Calculated properties

According to optPBE-vdW, SnTeSe [P3m1] (3 + 3 superlattice) has a cell volume per atom of 31 Å³ per atom. According to LDA, VPt₂Ga [P6₃/mmc] has a cell volume per atom of 15 Å³ per atom. According to r2SCAN, Hf2Zr4Pt3Rh3 [Pmmm] (1 + 1 superlattice) has a cell volume per atom of 18 Å³ per atom. Experimentally, SiC (24-layer polytype, R3m) has a volume of 10.37 Å³/atom (diffraction). According to PBEsol, 4H-carborundum has a cell volume per atom of 10 Å³ per atom. At the HSE06 level, ordered RbZnAs₀.₅P₀.₅ [P6̄m2] (superlattice period 1 + 1) shows a cell volume per atom of 28 Å³ per atom. According to r2SCAN+SOC, MoPd₂ [I4/mmm] has a cell volume per atom of 15 Å³ per atom. At the LDA level, Cs₂Al₂BiAsH₂ [P3m1] (superlattice period 2 + 2) shows a cell volume per atom of 26 Å³ per atom. According to PBEsol, ordered FeCo₂Al₀.₅Ga₀.₅ [P4/mmm] (superlattice period 1 + 1) has a cell volume per atom of 11 Å³ per atom.